DFT results

AuRhO2 (gold rhodium oxide) (space group #194) was studied in HSE06, where its calculated band-gap energy equals 1.71 eV.
Within HSE06, Ca2ZnSbN (space group #123) is found to have a calculated band-gap energy of 0.00 eV.
Within HSE06, (H3O)4(SO4)2·9H2O (space group #8) is found to have a calculated band-gap energy of 7.24 eV.
Within r²SCAN, Pd5Al2Si (palladium aluminum silicide) (space group #55) is found to have a calculated band-gap energy of 0.00 eV.
Within HSE06, NaCl-type YbS is found to have a calculated band-gap energy of 0.63 eV. When it is measured, the band gap is 1.3 eV.
C11H13BrN2O (space group P21) was studied in r2SCAN+rVV10, where its calculated band-gap energy equals 4.01 eV.
WO3 (space group Pbcm) was studied in GW (G0W0 from r2SCAN), where its calculated band-gap energy equals 2.83 eV. As measured, WO3 (P21/c) has a band gap of 2.75 eV.
CaZrSiO5 (space group #15) was studied in HSE06, where its calculated band-gap energy equals 6.27 eV.
Within HSE06, MoO2 (space group R3m) is found to have a calculated band-gap energy of 1.10 eV.
Within HSE06, CsInP (space group C2/m) is found to have a calculated band-gap energy of 1.14 eV.
Ba2ScAsO6 (space group #225) was studied in HSE06, where its calculated band-gap energy equals 4.64 eV.
Within GW (G0W0 from r2SCAN), Ca6ZrS8 (space group Fm-3m) is found to have a calculated band-gap energy of 3.85 eV.
InCrS2 (space group Cm) was studied in HSE06, where its calculated band-gap energy equals 1.45 eV.
Within HSE06, C15H19NO (space group #2) is found to have a calculated band-gap energy of 3.36 eV.
Within r²SCAN, intermetallic FeNi3Cu4 (space group #12) is found to have a calculated band-gap energy of 0.00 eV.
Rb3AsO3S (space group #11) was studied in HSE06, where its calculated band-gap energy equals 4.65 eV.
Within HSE06, Ca4Nb2O9 (calcium niobium oxide) (space group #2) is found to have a calculated band-gap energy of 4.07 eV.
NaMnFe2(PO4)3 (space group C2/c) was studied in HSE06, where its calculated band-gap energy equals 2.61 eV.
Within HSE06, C14H14N2NiO5S2 (space group #2) is found to have a calculated band-gap energy of 4.19 eV.
Within r²SCAN, SrLaSi4 (space group I-4m2) is found to have a calculated band-gap energy of 0.00 eV.
La3Au7Si4 (space group C2/m) was studied in HSE06, where its calculated band-gap energy equals 0.00 eV.
Within HSE06, MnF4 (manganese fluoride) (space group #136) is found to have a calculated band-gap energy of 3.81 eV.
Within HSE06, Tl3La2ScS6 (thallium lanthanum scandium sulfide) (space group #12) is found to have a calculated band-gap energy of 2.06 eV.
Within HSE06, Cs2KAg2Br7 (cesium potassium silver bromide) (space group #139) is found to have a calculated band-gap energy of 0.00 eV.
Within HSE06, KTlCu2Br4 (potassium thallium copper bromide) (space group #23) is found to have a calculated band-gap energy of 3.64 eV.
Within r2SCAN+U, Ca5Cr3O12Cl (space group #173) is found to have a calculated band-gap energy of 0.62 eV.
Within HSE06, intermetallic LiMgHgBi (space group #216) is found to have a calculated band-gap energy of 0.14 eV.
Within HSE06, KTl3In2Br6 (potassium thallium indium bromide) (space group #12) is found to have a calculated band-gap energy of 2.59 eV.
intermetallic KIn3 (space group #63) was studied in HSE06, where its calculated band-gap energy equals 0.00 eV.
BaZn(SeO3)2 (space group #14) was studied in HSE06, where its calculated band-gap energy equals 5.24 eV. Experiment gives BaZn(SeO3)2 (phase not stated) an optical gap of 3.8 eV (monoclinic).
Ra3Am2O7 (radium americium oxide) (space group #139) was studied in HSE06, where its calculated band-gap energy equals 0.72 eV.
Ba3Rh2H12 (barium rhodium hydride) (space group #164) was studied in HSE06, where its calculated band-gap energy equals 4.05 eV.